formula	symmetry	system	functional	result	measured
orthorhombic HgO	-	[010] axis strained uniaxially by -1.6%	DD-r2SCANH	calculated minimum vertical band gap 2.809 eV; median photon energy of the optical transitions 7.043 eV	-
Sn2GeSe6	-	sheet, -1% biaxial strain in its plane	PBEsol+D3(BJ)	calculated minimum vertical band gap 0.260 eV	-
C2H12Ga2N2	P21/c	[001]–[010] shear strain: +0.75%	HSE06+D3	calculated minimum vertical band gap 6.117 eV; total energy per atom referenced to zero strain -0.047 meV/atom; shear stress τ 0.079 GPa	-
ScAg2AsS4	P2/m	-	HSE06	calculated minimum vertical band gap 1.475 eV; median photon energy of the optical transitions 4.009 eV	-
SrCu2O2	I41/amd	-2% equibiaxial strain in (100)	PBEsol+U+D3(BJ)	calculated minimum vertical band gap 2.091 eV	SrCu2O2 (I41/amd): optical gap = 3.34 eV (at an unstated temperature, by spectroscopic ellipsometry, on a polycrystal)
Na2SrO2	P-3m1	-	M11	calculated minimum vertical band gap 9.374 eV	-
ZrSe3	P21/m	-	r2SCAN+rVV10	calculated minimum vertical band gap 0.965 eV	-
Sc2Ga4AlInO12	C2	-	HSE06	calculated minimum vertical band gap 4.596 eV	-
C4H4TlI3N2	P-1	-	HSE06+D3(BJ)	calculated minimum vertical band gap 2.878 eV; hole eff. mass (directional harmonic avg.) 2.614 m₀	-
MgBrI	P63mc	at 4 GPa	HSE06+D3(BJ)	calculated minimum vertical band gap 4.301 eV	-
NaSr2Pb2B3N6	Fmmm	-	AM05	calculated minimum vertical band gap 1.050 eV	-
Ba2BiBr	R-3m	-3% equibiaxial strain in (0001)	TASK	calculated minimum vertical band gap 1.973 eV	-
C6N4	P-43m	-	r2SCAN+D3(BJ)	calculated minimum vertical band gap 4.673 eV	-
C10H9BrClNO2	P21	at 8 GPa	HSE06+D3	calculated minimum vertical band gap 4.572 eV; hole eff. mass (directional harmonic avg.) 2.362 m₀	-
Mg2PbZn2Te5	R3m	-	r2SCAN	calculated minimum vertical band gap 1.672 eV	-
C4Cl3CoO4Ge	R3	at 1.5 GPa	DD-RSH-CAM	calculated minimum vertical band gap 7.077 eV	-